Calculated properties

At the r2SCANh level, perovskite CaMnO₃ [Pnma] shows a magnetic moment of 0.00 μB/atom.

According to DFT-r2SCAN, the (110) surface of Ta3MoCo2 [Fmm2] (no spin) has a work function of 4.37 eV.

At the DFT-r2SCAN level, Sc₄V₂O₉ (0001) [P3̄c1] shows a surface energy of 1.45 J/m2.

According to DFT-HSE06, BaSrTi₂O₆ [I4mm] has a calculated least direct gap of 3.34 eV. In experiments on BaSrTi2O6 (alloy, Pm-3m), the smallest direct gap is 3.96 eV (film, optical transmittance).

At the DFT-HSE06 level, Al₂(CN₂)₃ [R3̄c] shows a calculated band gap of 4.19 eV.

According to DFT-r2SCAN, α-cristobalite GaPO₄ has a density of 3.27 g/cm³, an energy above competing phases of 8 meV/atom and a cohesive energy of 5.24 eV/atom. As measured, GaPO4 (C2221) has a density of 3.26 g/cm³ (orthorhombic (pseudotetragonal), metastable modification, X-ray density).

At the r2SCAN+rVV10 level, YbRhSn [P6̄2m] shows a bulk modulus of 107 GPa.

At the DFT-r2SCAN level, Ni₅Pd₄ (301) [I4/mmm] shows a surface energy of 1.60 J/m2.

At the the study of adsorption in HSE06 (starting from r2SCAN's structures) level, Hf₃Ru₄In (110) [Im3̄m] shows an adsorption energy of CO by HSE06 of -2.676 eV.

At the DFT-r2SCAN level, scandium dissolved at low concentration in Mo [Im3̄m] shows a heat of solution of Sc on Mo's site of -0.14 eV, a heat of solution of Sc on Mo's site at saturation of -0.14 eV and a change of volume by one atom of Sc on Mo's site of 2.7 Å³.

At the the study of a defect (r2SCAN+rVV10, against HSE06's band edges) level, H in an interstitial position (Hᵢ) in half-Heusler YPtSb shows a defect's formation energy in mid-gap, under the growth that favours it of 1.47 eV.

According to DFT-r2SCAN, B in an interstitial position (Bᵢ) in Ga₂MoO₆ [P4₂/mnm] has a volume that one added B atom takes up of 6.9 Å³ and a change of the cell's net moment with one B atom added of 2.93 μB.